When In2V2O3S3 (C2) (no spin) is calculated with r2SCAN meta-GGA, the density of states within about 0.4 eV of the Fermi energy is 0.556 states/eV per atom.
We ran r²SCAN+rVV10 on WCoNiPdSi8 (R3m) and found that its density of states within about 0.4 eV of the Fermi energy is 0.236 states/eV per atom.
When ZrTaTi₂Ge₂Si₆ (C2, no. 5) is calculated with DFT-LDA, the density of states within about 0.4 eV of the Fermi energy is 0.288 states/eV per atom.
When Mn₂PdZn (P4/mmm, no. 123) is calculated with WC, the density of states within about 0.4 eV of the Fermi energy is 0.805 states/eV per atom and the largest atomic spin magnetic moment is 3.648 μB.
We ran DFT-LDA on GaAlNP (Cm, no. 8) and found that its density of states within about 0.4 eV of the Fermi energy is 0.039 states/eV per atom.
We ran r2SCAN meta-GGA on LiAg₂Al (P4/mmm, no. 123) (P4/mmm atomic arrangement with 67% mixed pairs) (remark: doubtful) and found that its density of states within about 0.4 eV of the Fermi energy is 0.226 states/eV per atom and its configurational energy (Fm3̄m ordering taken as zero) is 14.71 meV per atom.
When Ti₂Ta₃Nb₃C₄ (P3m1, no. 156) (-0.5% [0001] uniaxial strain) is calculated with SCAN, the density of states within about 0.4 eV of the Fermi energy is 0.515 states/eV per atom.
We ran r2SCAN meta-GGA on ThVB₄ (Cmmm, no. 65) and found that its density of states within about 0.4 eV of the Fermi energy is 0.248 states/eV per atom.
We ran revTPSS on Nb₄Al₃C₆ (P6₃/mmc, no. 194) (using the Zr₄Al₃C₆ cell parameters) and found that its density of states within about 0.4 eV of the Fermi energy is 0.249 states/eV per atom.
When FePt₃Ni₂ (P2/m, no. 10) ((001) biaxial strain, ε = -0.8%) is calculated with GGA-PBEsol, the density of states within about 0.4 eV of the Fermi energy is 1.220 states/eV per atom, the near-EF spin polarization is -29.67 %, the largest atomic spin magnetic moment is 2.890 μB, the E(ε) − E(0) is 2.602 meV per atom and the direction-averaged in-plane stress σip (positive for tension) is -3.732 GPa.
We ran GGA-PBE on ordered NiGe₀.₂₅Si₀.₇₅ (P2₁, no. 4) (-4.5% (001) biaxial strain, out-of-plane dimension fixed) and found that its density of states within about 0.4 eV of the Fermi energy is 0.264 states/eV per atom, its E(ε) − E(0) is 58.33 meV per atom and its direction-averaged in-plane stress σip (positive for tension) is -17.91 GPa.
When ordered Hf₀.₂₅Zr₀.₇₅Se₂ (Pmmm, no. 47) is calculated with r2SCAN meta-GGA (remark: doubtful), the density of states within about 0.4 eV of the Fermi energy is 0.288 states/eV per atom.
When ordered Ta₀.₂₅Nb₀.₇₅O₂ (Cmmm, no. 65) (uniaxially strained by +1% along [001], zero transverse strain) is calculated with GGA-PBEsol, the density of states within about 0.4 eV of the Fermi energy is 0.477 states/eV per atom, the E(ε) − E(0) is 1.287 meV per atom and the uniaxial stress (+ tensile, − compressive) is 3.464 GPa.
We ran GGA-PBEsol on Hf₃Nb₂Cr₃N₈ (Pm, no. 6) (+4.5% (100) biaxial strain, out-of-plane dimension fixed) and found that its density of states within about 0.4 eV of the Fermi energy is 0.385 states/eV per atom, its near-EF spin polarization is 3.72 %, its largest atomic spin magnetic moment is 2.199 μB, its E(ε) − E(0) is 75.60 meV per atom and its direction-averaged in-plane stress σip (positive for tension) is 23.16 GPa.
We ran GGA-PBEsol on MnFe2Pt4Ni5 (Pmmm) and found that its density of states within about 0.4 eV of the Fermi energy is 0.829 states/eV per atom, its near-EF spin polarization is -30.13 % and its largest atomic spin magnetic moment is 3.479 μB.
We ran GGA-PBEsol on ScMn₆Sn₆ (P6/mmm, no. 191) (FM state) and found that its density of states within about 0.4 eV of the Fermi energy is 0.536 states/eV per atom, its near-EF spin polarization is -16.12 % and its largest atomic spin magnetic moment is 2.259 μB. When ScMn6Sn6 (P6/mmm) is measured, the ordered moment is 2.19 μB (for Mn, 2 K, neutron diffraction).